Computed values

Compound, Space group, Case, Method, Remark, Result, experiment
ordered Fe3Sn0.5Si0.5, P4/mmm, "(101) surface plane, top layer half a plane of Fe, then 2 Fe and, on the other side, top layer half a plane of Fe, then Fe and SnSi", DFT (r2SCAN), -, mean surface energy γ 1.85 J m⁻²; isotropic part of the mean tensile surface stress 0.8 N/m, -
Cu2Al2TeSe3, C2, Mg on Al's site, r2SCAN with HSE06 band edges, -, trap level E_t − E_v (0/−1) 0.08 eV; trap depth E_c − E_t (0/−1) 2.01 eV, -
PtIn2, Fm-3m, "(100) surface, ending in half a plane of Pt over 2 In", DFT (r2SCAN), -, perpendicular relaxation of the outermost platinum atoms away from the slab's central plane -0.34 Å, -
Zr4AlN3, P63/mmc, "(10-10) surface plane, top layer Al (out of AlZr2N2), then 2 Zr (out of Zr4N2), 2 N (out of AlZr2N2), AlZr2 (out of AlZr2N2), Zr2N2 (out of Zr4N2), Zr2N2 (out of AlZr2N2) and AlZr2N2", DFT (r2SCAN), -, azimuthally averaged tensile surface stress 1.8 N/m, -
Ce4NS3Cl3, Cmc21, "(100) surface plane, top layer Cl (out of CeSCl), then CeS (out of CeSCl) and Ce2NSCl", DFT (r2SCAN), -, E_surf 0.37 J m⁻², -
chalcopyrite cadmium germanium arsenide, -, "cadmium-site promethium, in the growth limit that most favours this defect", r2SCAN+rVV10 with HSE06 band edges, -, formation energy with the Fermi level at midgap 1.92 eV, -
In2C3N6, R-3c, "(10-11) surface plane, top layer CN2, then InN", DFT (r2SCAN), -, perpendicular relaxation of the outermost carbon atoms away from the slab's central plane 0.01 Å, -
L10 PdMn, -, Cu as a dilute alloying solute, DFT (r2SCAN), it replaces Mn; with a chemical potential of -0.74 eV for the replaced atom, impurity solution energy relative to its pure element -0.36 eV, -
In4As3P, P-43m, Mg on In's site, hybrid DFT (HSE06), -, trap level E_t − E_v (0/−1) 0.03 eV; trap depth E_c − E_t (0/−1) 0.62 eV, -
ordered Hf0.5Zr2Ti0.5Si2, P4/m, "(100) surface plane, top layer Hf, then Si", DFT (r2SCAN), -, work function φ 3.31 eV, -
Sn0.738S0.262O2, P42/mnm, random alloy, DFT (r2SCAN), "The cell didn't keep the structure that is given, since its atoms lie 0.29 Å (rms) from their sites, so its values are those of a distorted form; Its mixing energy is beyond any such alloy's, so the calculation probably failed", mixing energy -163.3 meV per atom; regular solution parameter Ω -2.534 eV per shared site; density 5.71 g/cc; unit-cell volume increase over the Vegard value 6.9 %, -
Ca2Si5N8, Cc, "neutral silicon vacancy, Wyckoff 4a, (x, y, z) = (0.36, 0.21, 0.87), Si-rich chemical potentials", DFT (r2SCAN), -, formation energy E_f 8.25 eV, -
Fe2CsSe3, Cmcm, "(110) surface plane, top layer Se, then Cs", r2SCAN+rVV10, -, "Fe magnetic moment (topmost sites, within atomic spheres) 3.20 μ_B", -
Pr2Mn3Sb4S12, P-1, "(01-1) surface, ending in S over Sb, from the bulk band edges", DFT (r2SCAN), 4f levels left out, conduction band minimum below the vacuum level 3.95 eV, -
GaPtZr, P-62c, "(10-10) surface plane, top layer Zr, then Pt2Ga2 and, on the other side, top layer 2 Ga, then 2 Pt", DFT (r2SCAN), -, mean surface energy γ 1.99 J m⁻²; isotropic part of the mean tensile surface stress 2.1 N/m, -
Sb2Te2S, R-3m, tellurium antisite on the antimony site, r2SCAN+rVV10 with HSE06 band edges, further charges may be stable, trap level E_t − E_v (+1/−1) 0.40 eV; trap depth E_c − E_t (+1/−1) 0.06 eV, -
Cu4Na2S3, C2/m, "copper-site magnesium, on the 4i (0.48, 0, 0.62) site", r2SCAN with HSE06 band edges, further charges may be stable, trap level E_t − E_v (+1/−1) 0.74 eV; trap depth E_c − E_t (+1/−1) 0.04 eV, -
Ruddlesden-Popper Al2La2SrO7, -, lanthanum vacancy, r2SCAN with HSE06 band edges, further charges may be stable, trap level E_t − E_v (−2/−3) 1.46 eV; trap depth E_c − E_t (−2/−3) 2.92 eV, -
Ca13Rh2, P-1, "(111) surface, ending in Ca over Ca, Ca, Ca, Ca, Ca and Rh", DFT (r2SCAN), -, azimuthally averaged tensile surface stress 0.1 N/m, -
columbite-type MgV2O6, Pbcn, "N on O's site, site 8d at 0.25 0.36 0.4", hybrid DFT (HSE06), further charges may be stable, trap level E_t − E_v (+3/+2) 1.30 eV; trap depth E_c − E_t (+3/+2) 2.26 eV; trap level E_t − E_v (+2/+1) 1.52 eV; trap level E_t − E_v (+1/−1) 2.02 eV; trap depth E_c − E_t (+1/−1) 1.54 eV, -
magnetoplumbite-type strontium hexaluminate, -, -, DFT (r2SCAN), -, E_hull 0.0 meV per atom; crystal binding energy relative to isolated atoms 6.41 eV/atom; density 4.03 g/cc, -
monoclinic HfO2, P21/c, C on O's site next to a vacancy of O, DFT (r2SCAN), -, "lowest obtained energy ΔE_min at 3.56 Å defect spacing and charge 0, measured from the closest-pair configuration 1.17 eV; lowest obtained energy ΔE_min at 4.03 Å defect spacing and charge 0, measured from the closest-pair configuration 0.71 eV; lowest obtained energy ΔE_min at 4.17 Å defect spacing and charge 0, measured from the closest-pair configuration 1.03 eV; lowest obtained energy ΔE_min at 4.26 Å defect spacing and charge 0, measured from the closest-pair configuration 0.68 eV; lowest obtained energy ΔE_min at 4.61 Å defect spacing and charge 0, measured from the closest-pair configuration 1.18 eV; lowest obtained energy ΔE_min at 4.72 Å defect spacing and charge 0, measured from the closest-pair configuration 1.22 eV", -
Cr2Sr3O8, R-3m, -, DFT (r2SCAN), -, cell volume per atom 13.8 A^3/atom, volume 13.89 Å³/atom (diffraction)
SrS2, I4/mcm, P on S's site, hybrid DFT (HSE06), further charges may be stable, trap level E_t − E_v (0/−1) 0.55 eV; trap depth E_c − E_t (0/−1) 1.80 eV, -
tungstenite (tungsten disulphide), P63/mmc, complex of an interstitial hydrogen atom and a sulfur vacancy, hybrid DFT (HSE06), -, E_bind for E_F at the VBM (> 0 is attractive) 1.41 eV; E_bind for E_F at midgap (> 0 is attractive) 1.90 eV; E_bind for E_F at the CBM (> 0 is attractive) 1.99 eV; E_bind for neutral defects (> 0 is attractive) 2.16 eV, -
SnHPO4 (tin(II) hydrogen phosphate), P21/c, "hydrogen vacancy, chemical potentials set by the host's decomposition products", r2SCAN+rVV10 with HSE06 band edges, further charges may be stable, defect formation energy of the 0 charge state for E_F at the valence band edge 1.38 eV; defect formation energy of the -1 charge state for E_F at the valence band edge 2.54 eV, -
LaPS, Pnma, -, DFT (r2SCAN), -, calculated VBM–CBM gap 0.49 eV, -
InNi4Tm, F-43m, "(110) surface plane, top layer 2 Ni, then TmNi2In", DFT (r2SCAN), -, work function φ 4.12 eV, -
NaTiI4, P2/m, -, r2SCAN+U+rVV10, -, 1L electron affinity 4.62 eV; monolayer total magnetic moment 1 μB per formula unit; monolayer thickness excluding van der Waals radii 3.35 Å; bulk interlayer spacing 6.74 Å; shortest interlayer contact 4.07 Å, -
In2CoSc3, P4/mmm, "(100) surface plane, top layer CoIn2, then 3 Sc", DFT (r2SCAN), -, work function φ 4.19 eV, -
ZnGa2S4 (zinc thiogallate), P-42m, zinc-site lithium, r2SCAN with HSE06 band edges, further charges may be stable, "ZPL of the conduction-band-to-defect transition (initial charge state 0) 2.40 eV; d_FC (electron capture, initial charge state 0) 0.69 eV; mean phonon energy of the q → q − 1 electron-capture transition with q = 0 29 meV; Huang–Rhys factor (lower bound) for electron capture in the 0 charge state 23.8; classical barrier for nonradiative electron capture in the 0 charge state 1.07 eV; PL band maximum ħω_max for radiative capture of a CBM electron in charge state 0 1.71 eV", -
Sr6YGaB6O18, R-3, "(11-20) surface plane, top layer SrO, then Sr, from the bulk band edges", hybrid DFT (HSE06), -, ionisation energy 5.14 eV, -